Computed values

crystal & space group & case & method & remark & result & measured \\
\hline
AgAl3 & #123 & fixed CoAl3 cell & GGA-PBE & doubtful & intraband plasma energy for polarisation parallel to the c axis 7.964 eV; (ρλ)_c 9.795 10⁻¹⁶ Ω m² & - \\
Sr2TiPbO6 & I4/m & - & GGA-PBE & - & average electron effective mass 0.40 m₀ & - \\
zinc-blende hafnium monocarbide & - & - & r²SCAN+rVV10 & - & G_Hill 40.08 GPa; isotropic Young's modulus in the Voigt–Reuss–Hill (VRH) scheme 111.5 GPa; elastic stiffness coefficient c11 194.2 GPa; elastic stiffness coefficient c12 158.7 GPa; elastic stiffness coefficient c44 68.49 GPa & HfC (Fm-3m): shear modulus 179 GPa (ceramic, 298 K, self-bonded sintered compact), Young's modulus 462 GPa (polycrystal, 298 K, C/Hf 0.967, adjusted to zero porosity) \\
Si2CGe & #156 & uniaxial strain ε = -2.4% along [0001] & GFN1-xTB (tight binding) & - & wavenumber of the lowest-lying optical phonon at the Brillouin zone centre (negative if imaginary) 94.38 1/cm & - \\
B1 lead(II) telluride & - & biaxially strained by -1.5% in the (110) plane & GGA-PBE & - & atomic volume 34.6 Å^3/atom & unstrained PbTe (Fm-3m): volume 33.73 Å³/atom (diffraction) \\
Pb2GaNbO6 & P4/mmm & +1% biaxial strain in the (100) plane, other dimensions held & GGA-PBEsol & - & average nearest-neighbour interatomic distance 2.118 Å; shortest bond length from O to its first coordination sphere 1.977 Å; maximum distance from O to its first-shell neighbors 2.030 Å & - \\
ordered In0.5Ga0.5Se0.5Te0.5 & #160 & +3% biaxial (0001) strain at constant perpendicular cell length & DFT-LDA & without LO-TO splitting & top zone-centre optical mode 247 1/cm & - \\
Sn15C & Amm2 & - & GGA-PBE & - & E_f 0.20 eV/atom & - \\
VW3CN3 & P3m1 & +1.5% shear strain between [11-20] and [1-100] & PET-MAD-S 1.6 (machine-learned potential) & - & E(ε) − E(0) 0.985 meV/atom; tangential stress 2.371 GPa & - \\
hexagonal tungsten(VI) oxide & #191 & - & PET-OMAD-S (machine-learned potential) & - & G_Hill 111.2 GPa; isotropic Young's modulus in the Voigt–Reuss–Hill (VRH) scheme 275.7 GPa; energy relative to the Pm-3m phase 3.35 meV/atom & - \\
ordered In0.75Ga0.25 & #65 & P = 4 GPa & r²SCAN & - & wavenumber of the lowest-lying optical phonon at the Brillouin zone centre (negative if imaginary) 25.61 1/cm & - \\
K2Bi4S7 & #15 & - & r²SCAN & - & average Bi-site bond length (first coordination sphere) 2.657 Å & - \\
AlBSb2 & R3m & at 3 GPa & GGA-PBEsol & - & atomic volume 22.5 Å^3/atom & - \\
ZrCrN2 & #164 & - & PET-OMat-S (machine-learned potential) & not the ground state & elastic stiffness coefficient c44 120.4 GPa & - \\
Tl4HfSnF12 & P-3m1 & - & DFT-LDA & - & volumetric mass density 7.949 g/cm3; average nearest-neighbour interatomic distance 2.145 Å; unit-cell parameter a 5.903 Å; lattice constant c 9.294 Å; average distance from the Hf site to its 6 nearest neighbors 1.987 Å & - \\
Sc3In3GaN7 & #160 & biaxially strained by +1.5% in the (0001) plane & GGA-PBEsol & - & harmonic mean of the directional hole effective masses 0.470 m₀; E(ε) − E(0) 6.764 meV/atom; direction-averaged in-plane stress σ_ip (positive for tension) 6.333 GPa & - \\